{"compound": "GeBi2STe3", "system": "2D sheet, in-plane uniaxial ε = +4.5%, ⊥ shortest lattice translation", "method": "LDA", "remark": "doubtful", "ionization energy [eV]": 5.57}
{"compound": "CdHgZn2S4", "space_group": "#156", "system": "ordering with P3m1 symmetry, 10% of pairs unlike", "method": "SevenNet-l3i5 (machine-learned potential)", "energy relative to the P3m1 order with 20% unlike pairs [meV/atom]": -1.104}
{"compound": "SnGeSSe", "space_group": "#11", "system": "(001) biaxial strain, ε = -1%", "method": "rev-vdW-DF2", "lattice constant a [Å]": 4.251, "lattice constant b [Å]": 3.942, "lattice constant c [Å]": 11.33, "density [g/cm³]": 5.290, "mean distance to the nearest neighbour [Å]": 2.558, "shortest distance from Ge to its first shell of neighbours [Å]": 2.454}
{"compound": "CdI2-type palladium ditelluride", "system": "(0001) biaxial strain, ε = -3%", "method": "PBEsol", "remark": "without LO-TO splitting", "highest zone-center phonon frequency [cm-1]": 191}
{"compound": "MnFePt2", "space_group": "I-4m2", "system": "-1% uniaxial strain along [001]", "method": "LDA (VWN)", "net magnetic moment [μB/atom]": 0.12}
{"compound": "SrCeNiO4", "space_group": "#107", "method": "rVV10", "remark": "doubtful", "density of states within about 0.2 eV of the Fermi level [states/eV per atom]": 0.625, "spin polarisation near the Fermi level [%]": 50.26}
{"compound": "Rb3AuO2", "space_group": "#167", "method": "HSE06@PBE", "theoretical smallest direct gap [eV]": 3.347}
{"compound": "ordered InSe0.5S0.5", "system": "2D sheet, ΔL/L_0 = +4% along the in-plane direction orthogonal to a shortest lattice vector, other dimensions clamped", "method": "LDA", "theoretical band gap [eV]": 1.29}
{"compound": "IrPS", "space_group": "#31", "method": "PET-MAD-S 1.6+D3(BJ) (machine-learned potential)", "formation energy [eV/atom]": -0.89}
{"compound": "InGa2P3", "space_group": "#119", "method": "PBEsol", "hole mass (harmonic mean over directions) [m_e]": 0.183}
{"compound": "GeBi2Te4", "system": "2D sheet, +2% uniaxial strain along the shortest lattice vector, other dimensions fixed", "method": "PBE", "remark": "doubtful: the gap is so narrow that the bands may be inverted", "mean electron effective mass [m_e]": 0.09}
{"compound": "ordered ZnS0.5Se0.5", "space_group": "#115", "system": "-1.5% uniaxial strain parallel to [100]", "method": "GW (G0W0@PBE)", "theoretical smallest direct gap [eV]": 2.609}
{"compound": "monoclinic Nb6C5", "system": "(010) biaxial strain, ε = +1.5%", "method": "PBEsol", "theoretical band gap [eV]": 0.00, "experiment": "unstrained Nb6C5 (phase not stated): band gap = 0 eV (a metal, no gap)"}
{"compound": "LiAgIn2Te4", "space_group": "#82", "method": "PBEsol", "elastic constant C13 [GPa]": 28.58, "elastic constant C33 [GPa]": 44.90, "elastic constant C44 [GPa]": 16.56}
{"compound": "Ca3ZnO4", "space_group": "#221", "method": "HSE06@PBE", "theoretical smallest direct gap [eV]": 2.588}
{"compound": "GaAl3O6", "space_group": "Pm", "system": "+0.8% biaxial strain in the (001) plane", "method": "HSE06@PBE", "theoretical band gap [eV]": 4.97, "experiment": "GaAl3O6 (alloy, R-3c): band gap = 7.88 eV (film, XPS energy-loss onset)"}